[HSE06@PBE] trigonal PbHgTe2 (space group P3m1, no. 156), 2D sheet, 1 monolayer (remark: doubtful): E_vac − E_CBM = 4.4 eV
[r2SCAN] 3R-NbSe2: DOS near EF (about ±0.2 eV) = 0.846 states/eV per atom, ⟨vF⟩ = 2.616 10⁵ m/s
[r2SCAN] halite (NaCl), (110) surface plane, 8.0 Å thick: E_vac − E_CBM = 1.6 eV; vs measured: NaCl (Fm-3m): electron affinity 0.5 eV
[PET-OMat-S (machine-learned potential)] cubic NiCr2Se4 (space group Fd-3m, no. 227): E_form = -0.4 eV per atom
[LDA] monoclinic GeSi2 (space group C2/m, no. 12), neutral germanium monovacancy, Si-rich environment, 36 atoms per supercell (remark: doubtful: it includes the strain energy of another functional's geometry): defect formation enthalpy ΔHf = 3.8 eV
[r2SCAN] orthorhombic Zr3SiO8 (space group Cmmm, no. 65), antimony substituting for zirconium (site 2 of 2), 1-in-6 replacement: lattice constant a = 6.646 Å, length of lattice vector b = 6.639 Å, cell parameter along the c axis = 6.268 Å, mean dopant-site bond length (CN = 6) = 2.118 Å, volume change per atom = 0.277 %
[PBE] tetragonal CoNi2Si6 (space group I4/mmm, no. 139), (100) surface plane, 3.8 Å thick: E_vac − EF = 4.5 eV
[rev-vdW-DF2] HfTe2 (space group P-3m1), sheet, 2 layers: DOS near EF (about ±0.2 eV) = 0.185 states/eV per atom
[PET-OMat-S (machine-learned potential)] Sr2SbVO6 (space group Pm): Debye temperature from elastic wave velocities = 350.1 K
[SevenNet-l3i5 (machine-learned potential)] rhombohedral Ba2LaTaO6 (space group R-3, no. 148), neutral interstitial lithium atom, 30-atom host supercell, chemical potentials taken from the elemental phases: defect formation enthalpy ΔHf = 1.1 eV
[PW91] tetragonal Pt2Si: DOS near EF (about ±0.2 eV) = 0.248 states/eV per atom, ⟨vF⟩ = 10.63 10⁵ m/s
[PBEsol] orthorhombic Fe2CoNi (space group Pmmm, no. 47), (110) surface plane, 4.1 Å thick: DOS near EF (about ±0.2 eV) = 1.046 states/eV per atom, spin polarization near the Fermi level = -63.88 %, maximum local spin moment = 2.921 μB
[SevenNet-l3i5 (machine-learned potential)] cubic MgAl2Se4 (space group Fd-3m, no. 227): mean atomic volume = 23 A^3/atom
[PBE0@PBE] stishovite (SiO2) (space group P42/mnm): computed max. energy gap near EF = 7.900 eV, computed energy separation between the highest filled and lowest empty states = 7.900 eV; vs measured: optical gap 8.75 eV (single crystal, 290 K, optical absorption threshold)
[vdW-DF-C09] monoclinic BiSb3SeTe5 (space group Cm, no. 8), neutral antimony monovacancy (site 2 of 3), 30-atom host supercell, chemical potentials taken from the elemental phases (remark: doubtful: it includes the strain energy of another functional's geometry): defect formation enthalpy ΔHf = 1.9 eV
[PBE] monoclinic MgSiO3 (space group C2/m, no. 12): computed band gap Eg = 4.2 eV; vs measured: MgSiO3 (enstatite, Pbca): band gap 8.8 eV (300 K, normal-incidence specular reflectance)
[PET-OMAD-S (machine-learned potential)] cubic InP (space group F-43m, no. 216), (110) surface plane, 10.4 Å thick: surface energy = 0.7 J m-2; vs measured: surface energy 0.86 J/m² (single crystal, (110) face, indentation bend fracture)
[PBEsol] VMoN2 (space group P-3m1): lattice constant a = 2.780 Å, cell parameter along the c axis = 5.442 Å
[HSE06] alpha-GeS, 2D sheet, 3 layers thick: computed band gap Eg = 2.2 eV; vs measured: GeS (Pnma): band gap 1.6 eV (nanostructure, 60 layers, absorption edge)
[PW91] CoPtSi2 (space group Pmc21), (010) surface, 5.9 Å film: DOS near EF (about ±0.2 eV) = 0.472 states/eV per atom
[PBE] BaSrPt2Sb6 (space group C2), neutral Pt vacancy (site 2 of 2), 30-atom cell: mean outward relaxation of the nearest neighbours around the defect = 0.060 Å, largest displacement magnitude among host-lattice atoms = 0.206 Å
[PBEsol] trigonal HgZnTe2 (space group P3m1, no. 156), (11-20) surface plane, 4.5 Å thick: E_vac − E_CBM = 3.5 eV
[PBEsol] LiNbO3-type ZnSnO3 (space group R3c): highest phonon frequency at q = 0 for the cell used in the calculation = 667.7 cm-1
[r2SCAN] cubic BaSr3 (space group Fm-3m, no. 225): mean atomic volume = 58 A^3/atom